DFT results

Compound & Symmetry & System & Theory & Remark & Result & lab value \\
\hline
cubic BAs & - & - & GFN1-xTB (tight binding) & - & VRH shear modulus G 129.1 GPa; Hill Young's modulus E$_{H}$ 304.3 GPa; ν (Hill average) 0.179 & shear modulus 128 GPa (zinc blende, single crystal, from measured elastic constants), Young's modulus 388 GPa (cubic, single crystal), Poisson's ratio 0.22 (cubic) \\
CoYSrO$_{4}$ & Cmmm & 67% unlike-species pairs, Amm2 ordering & r2SCAN & doubtful: the run may have ended in a false, metastable or unconverged electronic or spin state & density of states N(E) averaged over approximately E$_{F}$ ± 0.4 eV 0.222 states/eV per atom; electron spin polarization in an energy window around E$_{F}$ -68.76 %; maximum site-projected spin moment 2.738 μB & - \\
NiCo$_{2}$Fe$_{3}$ & P$\bar{3}$m1 & - & PBE & - & density of states N(E) averaged over approximately E$_{F}$ ± 0.2 eV 1.197 states/eV per atom; electron spin polarization in an energy window around E$_{F}$ -75.36 %; maximum site-projected spin moment 2.719 μB & - \\
tetragonal Hg4SSeTe2 & P-42m & - & PET-OMat-S (machine-learned potential) & - & average volume per atom 32.8 Å³/atom & - \\
AlGa$_{2}$InO$_{6}$ & Cm & (100) in-plane biaxial strain of +1.5%, no out-of-plane cell relaxation & PBE0@PBE & - & calculated E$_{gap}$ 4.29 eV & - \\
SnMo$_{3}$S$_{8}$ & Imm2 & (010) in-plane biaxial strain of +1.5% & GFN1-xTB (tight binding) & - & density of states N(E) averaged over approximately E$_{F}$ ± 0.4 eV 0.196 states/eV per atom & - \\
In3GaTe4 & - & sheet & HSE06 & - & VBM depth below vacuum 5.79 eV & - \\
NiIrCl6 & C2 & -4.5% uniaxial strain along [100] & rev-vdW-DF2 & - & magnetic moment 0.12 μB per atom & - \\
La$_{2}$ScYO$_{6}$ & P$\bar{3}$m1 & - & MACE-MPA-0 (machine-learned potential) & - & VRH shear modulus G 21.34 GPa; Hill Young's modulus E$_{H}$ 60.06 GPa; single-crystal elastic constant C11 168.0 GPa; single-crystal elastic constant C12 151.4 GPa; single-crystal elastic constant C13 64.73 GPa; single-crystal elastic constant C33 126.7 GPa & - \\
GeSi$_{2}$O$_{6}$ & C2 & (001) in-plane biaxial strain of -2% & PBE+D3(BJ) & - & calculated smallest valence-to-conduction band gap at the same k-point 4.937 eV & - \\
ordered Sn$_{0.3}$Ge$_{0.7}$ & R3m & - & SCAN & doubtful & density of states N(E) averaged over approximately E$_{F}$ ± 0.2 eV 0.043 states/eV per atom & - \\
ZrHf$_{2}$O$_{6}$ & P$\bar{3}$m1 & - & MACE-MPA-0 (machine-learned potential) & - & average volume per atom 11.1 Å³/atom & - \\
PbSn4Te5 & I4/mmm & +3% biaxial strain in the (100) plane, other dimensions held & r2SCAN & - & E$_{strain}$ 17.54 meV per atom; half-trace of the in-plane stress tensor (compression negative) 2.638 GPa & - \\
NiSi & Pmmn & - & PBE & - & a 3.031 Å; b-axis lattice constant 3.279 Å; length of lattice vector c 4.712 Å; ρ 6.154 g/cm³; average distance from each atom to its closest neighbor 2.353 Å; minimum first-shell distance around Ni 2.353 Å & a = 3.021 Å (synchrotron powder XRD, on the paper's own axes); NiSi (orthorhombic, Pnma): density 5.97 g/cm³ (calculated from X-ray lattice constants) \\
ordered Si$_{0.5}$Sn$_{0.5}$ & P6$_{3}$mc & - & PET-MAD-S 1.6 (machine-learned potential) & - & energy relative to the R3m phase -26.60 meV per atom & - \\
SSi$_{3}$O$_{8}$ & C2 & - & PBE & - & formation energy per atom -2.10 eV per atom & - \\
ZnMnS$_{2}$ & Cm & (001) in-plane biaxial strain of +1%, no out-of-plane cell relaxation & RPBE & - & calculated E$_{gap}$ 1.46 eV & - \\
Ta$_{2}$LiKO$_{6}$ & R3 & - & PBE & - & average electron effective mass 0.77 m_0 & - \\
SnZnNa$_{2}$O$_{4}$ & P1 & - & MACE-MPA-0+D3(BJ) (machine-learned potential) & - & VRH shear modulus G 56.84 GPa; Hill Young's modulus E$_{H}$ 143.5 GPa; highest phonon frequency at q = 0 for the cell used in the calculation 593.4 cm⁻¹; relative energy vs. C2/m ordering 12.56 meV per atom; ν (Hill average) 0.262; longitudinal acoustic velocity (polycrystalline average) 5.796 km s⁻¹ & - \\
B$_{2}$SbAs & P$\bar{4}$m2 & - & SevenNet-0 (machine-learned potential) & - & bulk modulus B 122 GPa & - \\
TiZr$_{2}$HfO$_{8}$ & P$\bar{4}$2m & uniaxial [001] strain of -0.75% & PBEsol & - & a 5.057 Å; length of lattice vector c 4.996 Å; ρ 6.976 g/cm³; average distance from each atom to its closest neighbor 1.984 Å; minimum first-shell distance around Zr 2.101 Å; distance from zirconium to the furthest atom in its first coordination sphere 2.302 Å & - \\
NbLaBa$_{2}$O$_{6}$ & C2/m & (010) in-plane biaxial strain of -0.8% & HSE03 & - & calculated E$_{gap}$ 4.33 eV & - \\
Hf$_{2}$ZrS$_{4}$Se$_{2}$ & P3m1 & - & PET-OMat-S+D3(BJ) (machine-learned potential) & - & bulk modulus B 41 GPa & - \\
Al$_{2}$BiLaO$_{6}$ & I$\bar{4}$2m & - & PET-OMat-S (machine-learned potential) & - & average volume per atom 11.1 Å³/atom & - \\